Simulation summary

Crystal, Symmetry, System, Functional, Volume [Å³/atom], observed
Na4NiTeO6, P-1, -, PBE+U, 11.9, "volume 11.50 Å³/atom (293 K, diffraction)"
MoRu, P-6m2, under an applied pressure of 2.5 GPa, PET-OMat-S (machine-learned potential), 14.6, -
SrGe6N8, Imm2, -, r²SCAN, 13.6, -
alpha-quartz SiO2, P3221, -, GGA-PBEsol, 12.9, volume 12.58 Å³/atom (diffraction)
B20 NiSi, P213, [111] axis strained uniaxially by -4.5%, MACE-MPA-0 (machine-learned potential), 11.1, unstrained NiSi (Pnma): volume 12.15 Å³/atom (diffraction)
B2 MnPd, -, [001] axis strained uniaxially by -2%, PET-OMat-S (machine-learned potential), 15.2, unstrained MnPd (Pm-3m): volume 15.63 Å³/atom (diffraction)
Cd3B2Pb3C2, P-6m2, under an applied pressure of 16 GPa, PET-OMAD-S (machine-learned potential), 16.4, -
HfSSe, P-3m1, -, PET-MAD-S 1.6+D3(BJ) (machine-learned potential), 23.7, -
WMo, Cmmm, -, GGA-PBE, 16.0, -
WReS3Se, P3m1, -, PBE+D3(BJ), 17.9, -
GePdO2, P4/mmm, -, GGA-PBEsol, 12.1, -
InGaSb2, Ima2, -, PET-MAD-S 1.6 (machine-learned potential), 32.0, -
Ga3AlP4, P3m1, [0001] axis strained uniaxially by +2%, rSCAN, 20.8, -
Cs4PdNiBi4, C2/m, -, GGA-PBEsol, 38.6, -
HfTaNb2N4, P-6m2, "P-6m2-ordered, unlike-pair fraction 20%", GGA-PBE, 11.0, -
GeSi3C3Sn, P3m1, +1.5% biaxial strain in the (0001) plane, GGA-PBEsol, 14.2, -